Calculated properties

[DFT-PBEsol] Mg2HfGeO6 [R3], pressure: 4 GPa: mean atomic volume = 10.3 Å3/atom
[DFT-PBEsol] ordered Ga0.5Al0.5As [Cm]: me* = 0.08 m₀
[revPBE] beta-trisilicon tetranitride [P63/m], starting from the P63/m structure (remark: doubtful: it includes the strain energy of another functional's geometry): E − E(P31c) = 1.10 meV/atom
[DFT (LDA)] MgZnO2 [P3m1]: computed min. direct gap = 1.820 eV [lab value: MgZnO2 (alloy, P63mc): band gap = 4.5 eV (film)]